CaZnTeS (#160) by r²SCAN+rVV10 -> phononic thermal conductivity κ_ph parallel to the crystallographic a axis at room temperature from the BTE at the r2SCAN level 3.96 W/(m·K), b-axis lattice thermal conductivity at room temperature from the Boltzmann transport equation with r2SCAN 3.96 W/(m·K), c-axis lattice thermal conductivity at room temperature from the Boltzmann transport equation with r2SCAN 1.34 W/(m·K), Λ at κ_cum/κ_L = 0.5 (r2SCAN phonon BTE, 300 K) 15.6 nm, isotropic average of the lattice thermal conductivity tensor at room temperature without isotopic disorder (phonon Boltzmann equation, r2SCAN meta-GGA) 3.12 W/(m·K), r2SCAN BTE 4ph share of heat-carrying phonon scattering at room temperature 15.5 %
luzonite-type In0.25Ga0.75As by r²SCAN+rVV10 -> phononic thermal conductivity κ_ph parallel to the crystallographic a axis at room temperature from the BTE at the r2SCAN level 24.37 W/(m·K), b-axis lattice thermal conductivity at room temperature from the Boltzmann transport equation with r2SCAN 24.37 W/(m·K), c-axis lattice thermal conductivity at room temperature from the Boltzmann transport equation with r2SCAN 24.37 W/(m·K), Λ at κ_cum/κ_L = 0.5 (r2SCAN phonon BTE, 300 K) 251.4 nm, isotropic average of the lattice thermal conductivity tensor at room temperature without isotopic disorder (phonon Boltzmann equation, r2SCAN meta-GGA) 24.58 W/(m·K), r2SCAN BTE 4ph share of heat-carrying phonon scattering at room temperature 11.0 %
cubic barium metastannate by r²SCAN -> phononic thermal conductivity κ_ph parallel to the crystallographic a axis at room temperature from the BTE at the r2SCAN level 8.42 W/(m·K), b-axis lattice thermal conductivity at room temperature from the Boltzmann transport equation with r2SCAN 8.42 W/(m·K), c-axis lattice thermal conductivity at room temperature from the Boltzmann transport equation with r2SCAN 8.42 W/(m·K), Λ at κ_cum/κ_L = 0.5 (r2SCAN phonon BTE, 300 K) 15.6 nm, isotropic average of the lattice thermal conductivity tensor at room temperature without isotopic disorder (phonon Boltzmann equation, r2SCAN meta-GGA) 8.51 W/(m·K), r2SCAN BTE 4ph share of heat-carrying phonon scattering at room temperature 12.0 % [measured: thermal conductivity = 9.7 W/(m K) (polycrystal, 95% dense, 295 K, from thermal diffusivity and heat capacity), thermal conductivity = 13.2 W/(m K) (single crystal, 300 K, 3-omega)]
tetragonal strontium molybdate(VI) by r²SCAN -> phononic thermal conductivity κ_ph parallel to the crystallographic a axis at room temperature from the BTE at the r2SCAN level 3.88 W/(m·K), b-axis lattice thermal conductivity at room temperature from the Boltzmann transport equation with r2SCAN 3.88 W/(m·K), c-axis lattice thermal conductivity at room temperature from the Boltzmann transport equation with r2SCAN 3.32 W/(m·K), Λ at κ_cum/κ_L = 0.5 (r2SCAN phonon BTE, 300 K) 16.6 nm, isotropic average of the lattice thermal conductivity tensor at room temperature without isotopic disorder (phonon Boltzmann equation, r2SCAN meta-GGA) 3.74 W/(m·K), r2SCAN BTE 4ph share of heat-carrying phonon scattering at room temperature 7.7 % [measured: thermal conductivity = 4.2 W/(m K) (in the basal plane, 300 K), thermal conductivity = 0.041 W/(cm K), or 4.1 W/(m K) (scheelite, single crystal, along c)]
xenotime-type scandium orthoarsenate by r²SCAN -> phononic thermal conductivity κ_ph parallel to the crystallographic a axis at room temperature from the BTE at the r2SCAN level 9.51 W/(m·K), b-axis lattice thermal conductivity at room temperature from the Boltzmann transport equation with r2SCAN 9.51 W/(m·K), c-axis lattice thermal conductivity at room temperature from the Boltzmann transport equation with r2SCAN 11.92 W/(m·K), Λ at κ_cum/κ_L = 0.5 (r2SCAN phonon BTE, 300 K) 25.5 nm, isotropic average of the lattice thermal conductivity tensor at room temperature without isotopic disorder (phonon Boltzmann equation, r2SCAN meta-GGA) 10.33 W/(m·K), r2SCAN BTE 4ph share of heat-carrying phonon scattering at room temperature 6.4 %
EuGd3S4 (#47) by r²SCAN (remark: without scattering by electrons or spins; metallic, and in good metals electrons carry most of the heat; the lattice part leaves out scattering by electrons, so may be too high) -> phononic thermal conductivity κ_ph parallel to the crystallographic a axis at room temperature from the BTE at the r2SCAN level 60.26 W/(m·K), b-axis lattice thermal conductivity at room temperature from the Boltzmann transport equation with r2SCAN 58.51 W/(m·K), c-axis lattice thermal conductivity at room temperature from the Boltzmann transport equation with r2SCAN 53.68 W/(m·K), isotropic average of the lattice thermal conductivity tensor at room temperature without isotopic disorder (phonon Boltzmann equation, r2SCAN meta-GGA) 63.00 W/(m·K), LTC in the direction of easiest heat flow at room temperature from the phonon Boltzmann equation at the r2SCAN level 60.26 W/(m·K)
Y3GaS2 (#71) by r²SCAN (remark: without scattering by electrons; metallic, and in good metals electrons carry most of the heat; the lattice part leaves out scattering by electrons, so may be too high) -> phononic thermal conductivity κ_ph parallel to the crystallographic a axis at room temperature from the BTE at the r2SCAN level 12.25 W/(m·K), b-axis lattice thermal conductivity at room temperature from the Boltzmann transport equation with r2SCAN 18.44 W/(m·K), c-axis lattice thermal conductivity at room temperature from the Boltzmann transport equation with r2SCAN 10.60 W/(m·K), isotropic average of the lattice thermal conductivity tensor at room temperature without isotopic disorder (phonon Boltzmann equation, r2SCAN meta-GGA) 13.94 W/(m·K), LTC in the direction of easiest heat flow at room temperature from the phonon Boltzmann equation at the r2SCAN level 18.44 W/(m·K)
KGeON (#29) by r²SCAN -> phononic thermal conductivity κ_ph parallel to the crystallographic a axis at room temperature from the BTE at the r2SCAN level 4.43 W/(m·K), b-axis lattice thermal conductivity at room temperature from the Boltzmann transport equation with r2SCAN 1.83 W/(m·K), c-axis lattice thermal conductivity at room temperature from the Boltzmann transport equation with r2SCAN 6.05 W/(m·K), Λ at κ_cum/κ_L = 0.5 (r2SCAN phonon BTE, 300 K) 33.2 nm, isotropic average of the lattice thermal conductivity tensor at room temperature without isotopic disorder (phonon Boltzmann equation, r2SCAN meta-GGA) 4.15 W/(m·K), r2SCAN BTE 4ph share of heat-carrying phonon scattering at room temperature 10.0 %